Calculated properties

According to DFT (r2SCAN), HfMgSc2 [Pmmn] has a largest atomic moment of 0.59 μB, a magnetisation of 0.27 T, a size of the spin polarisation at Fermi level of 42 % and a lead of parallel spins over the best other order of 7 meV per magnetic atom. According to DFT (r2SCAN), Co6Mn5Ge [Immm] has a largest atomic moment of 3.09 μB, a magnetisation of 1.78 T, a size of the spin polarisation at Fermi level of 99 % and a lead of parallel spins over the best other order of 50 meV per magnetic atom. According to r2SCAN+rVV10, TiCrC2 [R-3m] (remark: the magnetic order is undecided) has a largest atomic moment of 1.67 μB, a magnetisation of 0.00 T, a size of the spin polarisation at Fermi level of 0.00 % and a lead of parallel spins over the best other order of -3 meV per magnetic atom. At the DFT (r2SCAN) level, MnCoGe [P63mc] (remark: the magnetic order is undecided) shows a largest atomic moment of 3.54 μB, a magnetisation of 0.00 T, a size of the spin polarisation at Fermi level of 0.00 % and a lead of parallel spins over the best other order of -1 meV per magnetic atom. In experiments on MnCoGe (TiNiSi type, Pnma), the saturation moment per atom is 1.38 μB (approximate). In experiments on MnCoGe (hexagonal Ni2In-type, P63/mmc), the ordered moment is 2.4 μB (for Mn, NMR). According to DFT (r2SCAN), monoclinic IrBaO3 [C2/m] (remark: the magnetic order is undecided) has a largest atomic moment of 0.29 μB, a magnetisation of 0.00 T, a size of the spin polarisation at Fermi level of 0.00 % and a lead of parallel spins over the best other order of -1 meV per magnetic atom. Experiment gives IrBaO3 (C2/m) a net moment of 0.006 μB/atom (a weak ferromagnet's, saturated only at 20 T, at 5 K). According to DFT (r2SCAN), Pt3Co2 [I4/mmm] has a largest atomic moment of 2.24 μB, a magnetisation of 0.89 T, a size of the spin polarisation at Fermi level of 53 % and a lead of parallel spins over the best other order of 16 meV per magnetic atom. At the r2SCAN+U level, NiSnB2O6 [P2/c] shows a largest atomic moment of 1.73 μB, a magnetisation of 0.00 T and a lead of parallel spins over the best other order of -4 meV per magnetic atom. At the DFT (r2SCAN) level, Zr63Ca [Im-3m] (remark: the magnetic order is undecided) shows a largest atomic moment of 0.28 μB, a magnetisation of 0.02 T and a size of the spin polarisation at Fermi level of 11 %. According to DFT (r2SCAN), Sc16Pt15FeO56 [R-3m] has a largest atomic moment of 1.76 μB and a magnetisation of 0.02 T. At the DFT (r2SCAN) level, NiSbO4 [I4_1md] shows a largest atomic moment of 1.01 μB, a magnetisation of 0.19 T, a size of the spin polarisation at Fermi level of 100 % and a lead of parallel spins over the best other order of 48 meV per magnetic atom. According to r2SCAN+U, Y2NiF8 [C2/m] (remark: the magnetic order is undecided) has a largest atomic moment of 1.74 μB, a magnetisation of 0.00 T and a lead of parallel spins over the best other order of 0.0 meV per magnetic atom. According to r2SCAN+rVV10, Rb2MnF8 [Pnma] (remark: the magnetic order is undecided) has a largest atomic moment of 1.33 μB, a magnetisation of 0.07 T and a lead of parallel spins over the best other order of 0.0 meV per magnetic atom.